DFT results

| Crystal | Symmetry | System | Theory | Remark | Result | measured |
|---|---|---|---|---|---|---|
| cesium uranyl tetrachloride | C2/m, no. 12 | +2.25% biaxial strain in the (001) plane | HSE06 | doubtful | CBM effective mass 8.02 m0 | - |
| barium magnesium tetrafluoride | Cmcm, no. 63 | +1% uniaxial strain along [010] | SCAN0 | - | calculated energy gap 10.4 eV | unstrained BaMgF4 (Cmc21): optical gap = 9.5 eV (absorption onset from transmission and excitation spectra) |
| C8H6O4 | P-1 | at 1 GPa | rev-vdW-DF2 | - | calculated direct gap Eg,dir 2.583 eV | - |
| Ir4Sb4TeS3 | R3, no. 146 | - | HSE06 | - | mean atomic volume 19 Å³ per atom | - |
| TiGeSi2O8 | Pm | - | rigid-ion Morse (force field) | - | mean atomic volume 9 Å³ per atom | - |
| Mg3La2LuN3O3 | C2/m, no. 12 | - | r²SCAN+D3(BJ) | - | ΔEf -2.2 eV per atom | - |
| La2InTe | R-3m, no. 166 | - | HSE06 | - | electronic DOS in a window of about ±0.2 eV centered on the Fermi energy 0.404 states/eV per atom; average Fermi velocity 5.667 10⁵ m/s; GH 22.61 GPa; polycrystalline Young's modulus (Hill) 58.96 GPa; stiffness matrix element C11 77.18 GPa; stiffness matrix element C12 25.67 GPa | - |
| MnTeS2 | R-3m, no. 166 | +1% biaxial strain in the (0001) plane | CHGNet 0.3.0 (machine-learned potential) | - | mean atomic volume 20 Å³ per atom | - |
| WMn2Ge | P4/mmm, no. 123 | +0.75% biaxial strain in the (001) plane | r2SCAN | - | strain along the (001) plane normal -0.545 % | - |
| CrAl4 | I4/m, no. 87 | - | PBEsol+DMFT | - | long-time d-shell moment in the paramagnet (maximum over sites) 0.725 μB; largest equal-time local magnetic moment of any d shell 2.082 μB; quasiparticle mass renormalisation 1.658 | - |
| WMnFeGa | F-43m, no. 216 | - | MACE-MPA-0 (machine-learned potential) | - | GH 84.69 GPa; polycrystalline Young's modulus (Hill) 224.3 GPa; stiffness matrix element C11 273.6 GPa; stiffness matrix element C12 182.3 GPa; stiffness matrix element C44 128.0 GPa; ν_VRH 0.324 | - |
| ScTiN2 | P4/mmm, no. 123 | - | PET-OMAD-S (machine-learned potential) | - | ΔEf -2.0 eV per atom | - |
| Li2ReBr6 | P-31m, no. 162 | - | r²SCAN+rVV10 | not the ground state | total magnetic moment per atom 0.3 μB/atom | - |
| Ag2SbGaTe4 | C2, no. 5 | - | r2SCAN | doubtful | harmonic average of the effective mass of holes over crystal directions 0.489 m0 | - |
| SmRhP | I41md, no. 109 | - | PET-OMat-S (machine-learned potential) | - | ΔEf -1.2 eV per atom | - |
| YLa2O4Cl | P4/mmm, no. 123 | - | SOGGA | - | ΔEf -3.3 eV per atom | - |